orthorhombic BaCrF7Mn in No. 74 | PBE | volume per atom: 17.0 A^3/atom
Mg2Mn3Si5N10 in P1 | r²SCAN | volume per atom: 10.6 A^3/atom
monoclinic Cu3F2O6Te2 in No. 12 | r2SCAN+D4 | volume per atom: 13.6 A^3/atom
Cs2NaYI6 in Fm-3m | HSE06+D3 | volume per atom: 43.3 A^3/atom
YNiSi2 in Immm | r²SCAN | volume per atom: 16.2 A^3/atom
Sr2PtBi in Cmcm | PBE | volume per atom: 32.6 A^3/atom
trigonal BiGdO3 in No. 156 | r²SCAN | volume per atom: 14.9 A^3/atom
cubic AgO3Pt in No. 227 | r²SCAN | volume per atom: 12.6 A^3/atom
rhombohedral Be3IrRu3V in No. 166 | r²SCAN | volume per atom: 11.5 A^3/atom
monoclinic MnSb4 in No. 14 | r2SCAN+rVV10 | volume per atom: 28.4 A^3/atom
monoclinic La3NiO8SrZn in No. 8 | r2SCAN+U | volume per atom: 13.4 A^3/atom
Co5Pt13Sn2 in P4/mmm | PBE | volume per atom: 15.1 A^3/atom
monoclinic Ca3Co2MgNi6 in No. 6 | r²SCAN | volume per atom: 14.8 A^3/atom
monoclinic CuF4Na2 in No. 14 | r²SCAN | volume per atom: 12.0 A^3/atom; vs expt.: volume 12.26 Å³/atom (diffraction)
MgBe2N2 in P-3m1 | r²SCAN | volume per atom: 7.6 A^3/atom; vs expt.: volume 7.70 Å³/atom (diffraction)
rhombohedral potassium hexafluoroaurate in No. 148 | r²SCAN | volume per atom: 14.6 A^3/atom; vs expt.: KAuF6 (R-3m): volume 14.83 Å³/atom (diffraction)
wurtzite silicon carbide | r²SCAN | volume per atom: 10.3 A^3/atom; vs expt.: volume 10.34 Å³/atom (diffraction)
cubic Cs4I3Na in No. 221 | PBE | volume per atom: 64.4 A^3/atom
cubic Fe4LuTa in No. 216 | r²SCAN | volume per atom: 14.5 A^3/atom
tetragonal CsI6RbZr in No. 118 | r2SCAN+rVV10 | volume per atom: 42.8 A^3/atom
BaCo2ThO6 in P21/m | r2SCAN+U | volume per atom: 11.7 A^3/atom
Cd2SeS in Pmc21 | HSE06 | volume per atom: 27.2 A^3/atom
hexagonal GaGeMn2Ni2 in No. 187 | r²SCAN | volume per atom: 13.0 A^3/atom
orthorhombic BeMn4N2Zr2 in No. 40 | r2SCAN+rVV10 | volume per atom: 12.7 A^3/atom
monoclinic LiO2Ti in No. 5 | r²SCAN | volume per atom: 8.8 A^3/atom
monoclinic strontium mononitride in No. 12, treated as non-magnetic | r2SCAN+rVV10 | volume per atom: 21.1 A^3/atom
rhombohedral Ga3O7P in No. 160 | r²SCAN | volume per atom: 11.1 A^3/atom; vs expt.: volume 11.06 Å³/atom (293 K, diffraction)
CaTa2O4 in Pnnm | r²SCAN | volume per atom: 12.5 A^3/atom
orthorhombic Co2O5Sr2 in No. 38 | HSE06 | volume per atom: 13.2 A^3/atom; vs expt.: Co2O5Sr2 (Ima2): volume 13.36 Å³/atom (diffraction)
monoclinic O4PtRh2 in No. 10 | r²SCAN | volume per atom: 11.3 A^3/atom
tetragonal Mo3O7 in No. 119 | PBEsol | volume per atom: 12.1 A^3/atom
monoclinic HO6P2Rb in No. 9 | r²SCAN | volume per atom: 9.3 A^3/atom